Simulation summary

MoCo3 (P-6m2); LDA; net magnetic moment μ: 0.81 μ_B/atom
GaAl₄As₂Sb₃ (I-4m2), -0.5% (001) biaxial strain; PBEsol; calculated E_g^dir: 0.897 eV
C₄H₃IN₂ (P2₁/c), at the lattice parameters of C₄H₃BrN₂; PBEsol+D3(BJ); calculated band gap E_g: 2.44 eV
Y4BSeS2 (Cmmm); r2SCAN; length of lattice vector a: 7.977 angstrom; cell length b: 11.13 angstrom; c lattice constant: 3.897 angstrom; ρ_calc: 4.892 g/cm3; mean nearest-neighbor separation: 2.691 angstrom
Cd3Be2SSe4 (R3m); PBEsol; volume: 22.8 Å^3/atom
ordered MgS₀.₁₂₅Se₀.₈₇₅ (P3m1); HSE06; m_e*: 0.22 m_e
PtNi (R-3m), alternating spin-up and spin-down (0001) planes; BEEF-vdW; net magnetic moment μ: 0.00 μ_B/atom; vs experimental value: Ni0.5Pt0.5 (alloy, Fm-3m): saturation moment per atom 0.22 μB (average moment per atom)
Hf₂NiSi₂ (C2/m), +1.2% (001) biaxial strain; r2SCAN; DOS near E_F (about ±0.2 eV): 0.490 states/eV per atom; strain energy per atom: 3.519 meV per atom; avg. in-plane stress (+ = tension): 3.144 GPa